t-ZrO₂, (110) biaxial strain, ε = -1.2% / revPBE / calculated smallest direct gap 4.087 eV [measured: ZrO2 (tetragonal, P42/nmc): smallest direct gap = 5.87 eV (film, nanostructure, 5 nm layers in Al2O3 nanolaminate, Al2O3 absorption subtracted, optical transmission and reflection)]
Sb₂Sr₂ZnFe₂O₈ in I4/mmm / PBE+D3(BJ) / density 5.951 g/cm³ / mean distance to the nearest neighbour 2.099 Å / lattice constant a 3.661 Å / lattice constant c 30.13 Å / mean distance from the Zn site to its 8 nearest neighbours 2.322 Å
Th-Rh compound ThRh₂ in P6₃/mmc, under 1.5 GPa pressure / DFT (PBEsol) / lowest optical phonon at the zone centre (negative if imaginary) 64.60 cm⁻¹
θ-Al2O3 in C2/m, +1.2% uniaxial strain along [001] / DFT (PBEsol) / energy relative to the unstrained cell 1.083 meV/atom / uniaxial stress, positive in tension 3.236 GPa
Na₂Zn₂CSe in P4mm, -1.2% axial strain in the [001] direction / DFT (PBEsol) / mean electron effective mass 0.12 electron masses
mercury zinc telluride HgZnTe₂ in P4̄m2 / MACE-MPA-0+D3(BJ) (machine-learned potential) (remark: without LO-TO splitting) / highest zone-center phonon frequency 167 cm⁻¹
Ga₂PAs in P3m1, P3m1 configuration, 33% heteroatomic pairs / r2SCAN+D3(BJ) / volume 21.4 Å³ per atom
Ti-W-Mo-Al compound TiWMoAl in F4̄3m / DFT (PBE) / bulk modulus 193 GPa
La-Co-Ni compound La₃CoNi₂ in Pnma / DFT (PBE) / largest spin moment on one atom 0.000 μB
zinc blende FeO in F4̄3m, using the ZnO cell parameters / HSE06 hybrid DFT / largest spin moment on one atom 3.802 μB [measured: FeO (Fm-3m): ordered moment = 4.03 μB (for Fe, for the composition Fe₀.₉₉O, at 8 K, by neutron diffraction, on a powder)]
GeSi5N8 in R-3m / PET-OMat-S (machine-learned potential) / formation energy -0.80 eV per atom
NaCl-type CaSe / r2SCAN meta-GGA / mean electronic relative permittivity 5.080 / long-wavelength refractive index (mean over directions) 2.254 / birefringence (extraordinary less ordinary index) 0.000 [measured: electronic permittivity = 5.1 (rock-salt), refractive index = 2.274 (B1, at 589 nm)]
In2SeS in R3m / PBE+D3(BJ) (remark: without LO-TO splitting) / highest zone-center phonon frequency 266 cm⁻¹
InGaNb₂S₄Se₄, nanosheet, using the ScInNb₂S₄Se₄ cell parameters / DFT (PBE) (remark: doubtful) / ionization potential 5.41 eV
rhombohedral GeTe / optB88-vdW (remark: without LO-TO splitting) / highest zone-center phonon frequency 164 cm⁻¹ [measured: highest zone-centre phonon = 123 cm⁻¹ (Raman)]
Mg-Al compound MgAl in P2/m, +1% axial strain in the [001] direction / DFT (PBEsol) / longest distance from Mg to its first shell of neighbours 3.511 Å / mean transverse strain -0.255 %
lithium silver fluoride Li₃Ag₂F₅ in Immm / DFT (PBEsol) / longest distance from Ag to its first shell of neighbours 2.608 Å
AsP₂ in C2/m / PBE+D3 / calculated band gap 0.00 eV
SnPt3SSe7 in Pm / r2SCAN+D3(BJ)-ATM (remark: doubtful: it relaxed to a cell whose proportions differ from the given one's by over 8%) / calculated smallest direct gap 0.897 eV
Zn-Ag compound ZnAg₃ in Pm3̄m / DFT (PBE) / density 9.450 g/cm³ / mean distance to the nearest neighbour 2.891 Å / lattice constant a 4.089 Å / mean distance from the Zn site to its 12 nearest neighbours 2.891 Å
FeC₂N₂Te₂ in C2/m / rev-vdW-DF2 / density 4.708 g/cm³ / mean distance to the nearest neighbour 1.529 Å / lattice constant a 10.96 Å / lattice constant b 3.833 Å / lattice constant c 6.248 Å / β of the conventional cell 102.8 °
niobium titanium oxide NbTi₃O₈ in Pmm2, (010) biaxial strain, ε = -1.2% / r2SCAN meta-GGA / calculated band gap 0.00 eV
CaZn2Cu3 in Cmmm, +3% uniaxial strain along [100] / r2SCAN meta-GGA (remark: doubtful: the k-mesh, or the interpolation on it, may be too coarse) / density of states within about 0.2 eV of the Fermi level 0.419 states/eV per atom
rock salt SrO / GW (G0W0 from PBE) / calculated band gap 4.91 eV [measured: band gap = 5.8 eV]